DFT results

## As3In8PSb4 (Pm, #6), neutral V_Sb defect (site 4 of 4), 32-atom cell
B1WC results
remark: doubtful
computed gap between filled and empty levels: 0.000 eV
net spin moment of the cell: 0.001 μB
largest spin moment on one atom: 0.000 μB

## PtAg3 (I4/mmm), (100) surface, 4.0 Å film
r2SCAN results
density of states within about 0.2 eV of the Fermi level: 0.408 states/eV per atom

## BiClTe (P63mc, #186), 2D sheet, 3 layers
r2SCAN+D3(BJ) results
computed smallest direct gap: 0.594 eV
observed: BiClTe (P63mc): band gap 0.77 eV (an absorption edge that doping may raise slightly, at 5 K, by infrared transmission, on thin flakes)

## Mo2VReS8 (Cm), Sb substituting for S (site 6 of 8), 1 in 16
vdW-DF-cx results
density of states within about 0.4 eV of the Fermi level: 0.254 states/eV per atom

## KTe (P63/mmc, #194), (11-20) face, 11.1 Å film
PBEsol results
surface energy: 0.23 J/m²

## CGePb (P-3m1, #164), (11-20) face, 7.7 Å film
r2SCAN results
surface energy: 0.89 J/m²

## BiLaO6PbSn (R3, #146)
PBEsol results
mean electron effective mass: 0.80 electron masses

## Ca3GeN3 (R-3, #148)
RS-DDH results
computed gap between filled and empty levels: 1.492 eV